Simulation summary

Crystal; Symmetry; Theory; Remark; Result; observed
Sc2CuSi2; C2/m, No. 12; r²SCAN; the magnetic order is undecided; "maximum atomic magnetic moment μ_max 0.14 Bohr magnetons; magnetization 0.06 T; spin polarization ratio at the Fermi energy (absolute value) 36 %"; -
Rb2AgVCl6; P-3m1, No. 164; HSE; the magnetic order is undecided; "maximum atomic magnetic moment μ_max 1.75 Bohr magnetons; magnetization 0.00 T; energy of the lowest non-ferromagnetic order relative to the ferromagnetic state 0.0 meV per magnetic atom"; -
Rb2CrSe3; Cmcm, No. 63; r²SCAN; -; "maximum atomic magnetic moment μ_max 2.36 Bohr magnetons; magnetization 0.12 T; spin polarization ratio at the Fermi energy (absolute value) 100 %; energy of the lowest non-ferromagnetic order relative to the ferromagnetic state 17 meV per magnetic atom"; -
ilmenite-type manganese metagermanate; R-3, No. 148; r2SCAN+U; -; "maximum atomic magnetic moment μ_max 4.16 Bohr magnetons; magnetization 0.00 T; energy of the lowest non-ferromagnetic order relative to the ferromagnetic state -41 meV per magnetic atom"; ordered moment = 4.6 μB (for Mn, 4.2 K, time-of-flight neutron powder diffraction)
La3GdO; Pm-3m, No. 221; r²SCAN; -; "maximum atomic magnetic moment μ_max 7.86 Bohr magnetons; magnetization 0.00 T; spin polarization ratio at the Fermi energy (absolute value) 0.00 %; energy of the lowest non-ferromagnetic order relative to the ferromagnetic state -133 meV per magnetic atom"; -
Zr2Mn12GaSn11; P-6m2; r²SCAN; -; "maximum atomic magnetic moment μ_max 3.65 Bohr magnetons; magnetization 0.00 T; spin polarization ratio at the Fermi energy (absolute value) 0.00 %; energy of the lowest non-ferromagnetic order relative to the ferromagnetic state -17 meV per magnetic atom"; -
V5Te8; C2/m, No. 12; r²SCAN; -; "maximum atomic magnetic moment μ_max 2.01 Bohr magnetons; magnetization 0.32 T; spin polarization ratio at the Fermi energy (absolute value) 79 %; energy of the lowest non-ferromagnetic order relative to the ferromagnetic state 16 meV per magnetic atom"; -
Cr3SeI4Cl3; P3m1, No. 156; r2SCAN+rVV10; -; "maximum atomic magnetic moment μ_max 2.86 Bohr magnetons; magnetization 0.34 T; energy of the lowest non-ferromagnetic order relative to the ferromagnetic state 2 meV per magnetic atom"; -
Mg2FeIr5B2; P4/mbm, No. 127; r²SCAN; -; "maximum atomic magnetic moment μ_max 3.26 Bohr magnetons; magnetization 0.00 T; spin polarization ratio at the Fermi energy (absolute value) 0.00 %; energy of the lowest non-ferromagnetic order relative to the ferromagnetic state -28 meV per magnetic atom"; -
Mn4Co5Ga; P4/mmm, No. 123; r²SCAN; -; "maximum atomic magnetic moment μ_max 3.15 Bohr magnetons; magnetization 0.00 T; spin polarization ratio at the Fermi energy (absolute value) 0.00 %; energy of the lowest non-ferromagnetic order relative to the ferromagnetic state -6 meV per magnetic atom"; -
LaMn2P2; I4/mmm; r²SCAN; -; "maximum atomic magnetic moment μ_max 3.48 Bohr magnetons; magnetization 0.00 T; spin polarization ratio at the Fermi energy (absolute value) 0.00 %; energy of the lowest non-ferromagnetic order relative to the ferromagnetic state -202 meV per magnetic atom"; -
Cr5Si; Cmmm, No. 65; r²SCAN; -; "maximum atomic magnetic moment μ_max 2.23 Bohr magnetons; magnetization 0.00 T; spin polarization ratio at the Fermi energy (absolute value) 0.00 %; energy of the lowest non-ferromagnetic order relative to the ferromagnetic state -115 meV per magnetic atom"; -
Ni5Ir; C2/m, No. 12; r²SCAN; -; "maximum atomic magnetic moment μ_max 0.91 Bohr magnetons; magnetization 0.83 T; spin polarization ratio at the Fermi energy (absolute value) 71 %; energy of the lowest non-ferromagnetic order relative to the ferromagnetic state 54 meV per magnetic atom"; -
O3-NaTiO2; R-3m, No. 166; r²SCAN; the magnetic order is undecided; "maximum atomic magnetic moment μ_max 0.67 Bohr magnetons; magnetization 0.28 T; spin polarization ratio at the Fermi energy (absolute value) 99 %; energy of the lowest non-ferromagnetic order relative to the ferromagnetic state -2 meV per magnetic atom"; -
MnFeSi2; P21; r²SCAN; -; "maximum atomic magnetic moment μ_max 1.99 Bohr magnetons; magnetization 0.81 T; spin polarization ratio at the Fermi energy (absolute value) 68 %"; -
Ni2V4O9; C2/c, No. 15; r2SCAN+U+rVV10; -; "maximum atomic magnetic moment μ_max 1.65 Bohr magnetons; magnetization 0.00 T; energy of the lowest non-ferromagnetic order relative to the ferromagnetic state -27 meV per magnetic atom"; -
TiFeAs; Pnma, No. 62; r²SCAN; -; "maximum atomic magnetic moment μ_max 2.50 Bohr magnetons; magnetization 0.00 T; spin polarization ratio at the Fermi energy (absolute value) 0.00 %; energy of the lowest non-ferromagnetic order relative to the ferromagnetic state -39 meV per magnetic atom"; -
CoZnGa; Pmmm; r²SCAN; -; "maximum atomic magnetic moment μ_max 1.05 Bohr magnetons; magnetization 0.00 T; spin polarization ratio at the Fermi energy (absolute value) 0.00 %; energy of the lowest non-ferromagnetic order relative to the ferromagnetic state -36 meV per magnetic atom"; -
Co5Si3; P63/mcm, No. 193; r²SCAN; -; "maximum atomic magnetic moment μ_max 1.06 Bohr magnetons; magnetization 0.63 T; spin polarization ratio at the Fermi energy (absolute value) 53 %; energy of the lowest non-ferromagnetic order relative to the ferromagnetic state 31 meV per magnetic atom"; -
Cs2AgF6; I4/mmm, No. 139; r²SCAN; the magnetic order is undecided; "maximum atomic magnetic moment μ_max 0.38 Bohr magnetons; magnetization 0.06 T; energy of the lowest non-ferromagnetic order relative to the ferromagnetic state 1 meV per magnetic atom"; -
FeC6N2H6S2Cl2; C2/c, No. 15; r2SCAN+rVV10; -; "maximum atomic magnetic moment μ_max 3.44 Bohr magnetons; magnetization 0.00 T; energy of the lowest non-ferromagnetic order relative to the ferromagnetic state -11 meV per magnetic atom"; -
Ca3MnZr4F24; Pm-3m, No. 221; r²SCAN; the magnetic order is undecided; "maximum atomic magnetic moment μ_max 4.35 Bohr magnetons; magnetization 0.10 T"; -
Fe2VSi; Fm-3m, No. 225; r²SCAN; -; "maximum atomic magnetic moment μ_max 1.45 Bohr magnetons; magnetization 0.00 T; spin polarization ratio at the Fermi energy (absolute value) 0.00 %"; -
Co2Al; P4/mmm; r²SCAN; -; "maximum atomic magnetic moment μ_max 2.17 Bohr magnetons; magnetization 0.85 T; spin polarization ratio at the Fermi energy (absolute value) 40 %; energy of the lowest non-ferromagnetic order relative to the ferromagnetic state 23 meV per magnetic atom"; -